DFT results

1. WPt6Sn [P4/mmm, No. 123]: DFT (PBEsol) average volume per atom 15.6 Å³/atom
2. SrAuS2 [R-3m, No. 166]: DFT (PBEsol) (remark: doubtful: the cell's symmetry or starting geometry may have kept it from a lower structure) average volume per atom 32.4 Å³/atom
3. Rb5RhSeO2 [P4/mmm]: DFT-LDA average volume per atom 29.7 Å³/atom
4. YPd6Sb [P4/mmm], +2.4% uniaxial strain along [001]: DFT (r2SCAN) average volume per atom 16.8 Å³/atom
5. Ti2NiSi2 [P4/mbm, No. 127]: hybrid DFT (HSE06) average volume per atom 13.6 Å³/atom
6. Mg2Zn3S4Se [Imm2, No. 44]: DFT (r2SCAN) average volume per atom 21.4 Å³/atom
7. C40 CrSi2 [P6222], +1.5% biaxial strain in the (0001) plane: DFT (PBEsol) average volume per atom 11.8 Å³/atom [expt.: unstrained CrSi2 (P6422): volume = 12.02 Å³/atom (diffraction)]
8. Pb6SiO8 [F-43m, No. 216]: DFT (r2SCAN) average volume per atom 20.1 Å³/atom
9. C4H9N7 [P21/m, No. 11], under 4 GPa: rVV10 average volume per atom 7.6 Å³/atom [expt.: C4H9N7 (P21/m) at ambient pressure: volume = 9.42 Å³/atom (273 K, diffraction)]
10. L10-ordered MnGa, uniaxial strain ∥ [110]: +2%: DFT (PBEsol) (remark: not the ground state) average volume per atom 12.7 Å³/atom
11. FePt2Ga [I4/mmm], -2% uniaxial strain along [001]: WC average volume per atom 14.0 Å³/atom
12. CdZn5Se4Te2 [P31m], -1.6% biaxial strain in the (0001) plane: hybrid DFT (HSE06) average volume per atom 25.4 Å³/atom
13. SnGe4Pb7 [P3m1, No. 156]: PET-MAD-S 1.6 (machine-learned potential) average volume per atom 29.2 Å³/atom
14. CsAgAu2Se2 [C2/m], C2/m order with 33% unlike pairs: SevenNet-l3i5 (machine-learned potential) average volume per atom 35.6 Å³/atom
15. TiSn2PtS8 [Cm, No. 8], under 4 GPa: rev-vdW-DF2 average volume per atom 19.1 Å³/atom
16. Ir5Pt3Ni2 [Cm, No. 8], Cm atomic arrangement with 48% mixed pairs: DFT (r2SCAN) average volume per atom 13.9 Å³/atom
17. GeGa2S4 [I-4m2, No. 119]: DFT (PBEsol) average volume per atom 18.3 Å³/atom
18. In4P2BiSb [Pm, No. 6], Pm atomic arrangement with 50% mixed pairs: PET-MAD-S 1.6 (machine-learned potential) average volume per atom 30.7 Å³/atom
19. Co4Ru5 [I4/mmm, No. 139], uniaxial strain ∥ [110]: -1%: DFT (PBEsol) average volume per atom 11.9 Å³/atom
20. Si4Ge3Sn [Amm2, No. 38], under 1 GPa: DFT (r2SCAN) average volume per atom 22.5 Å³/atom
21. TaZn7 [Fm-3m]: DFT (r2SCAN) average volume per atom 14.8 Å³/atom
22. Ti2OF5 [Imm2]: DFT (PBEsol) average volume per atom 14.2 Å³/atom
23. AgCdGaTe2Se [Cc, No. 9], (100) in-plane biaxial strain of -3%: hybrid DFT (HSE06) average volume per atom 29.2 Å³/atom
24. Nb2Cu3 [I4/mmm, No. 139]: PET-OMat-S (machine-learned potential) average volume per atom 14.7 Å³/atom
25. HP1-SiS2, uniaxial strain ∥ [001]: -3.6%: MACE-MPA-0+D3(BJ) (machine-learned potential) average volume per atom 22.9 Å³/atom [expt.: unstrained SiS2 (I-42d): volume = 21.34 Å³/atom (diffraction)]
26. SnTi3S8 [R-3m]: rev-vdW-DF2 average volume per atom 20.6 Å³/atom
27. kotulskite (PdTe) [P63/mmc, No. 194]: DFT (r2SCAN) average volume per atom 21.8 Å³/atom [expt.: volume = 21.17 Å³/atom (diffraction)]
28. Cr3Pd7 [C2/m], spins ferromagnetic: DFT (PBEsol) average volume per atom 14.1 Å³/atom
29. hcp Cd [P63/mmc, No. 194], under 4.5 GPa: DFT (PBEsol) (remark: doubtful: the k-mesh, or the interpolation on it, may be too coarse) average volume per atom 19.5 Å³/atom [expt.: Cd (P63/mmc) at ambient pressure: volume = 21.59 Å³/atom (diffraction)]
30. VClBr3 [Pmn21, No. 31]: rev-vdW-DF2 average volume per atom 32.0 Å³/atom
31. MnP-type NiSi [Pnma, No. 62]: DFT (PBEsol) average volume per atom 11.8 Å³/atom [expt.: volume = 12.15 Å³/atom (diffraction)]
32. RuPdSb [F-43m, No. 216]: r²SCAN+rVV10 average volume per atom 18.4 Å³/atom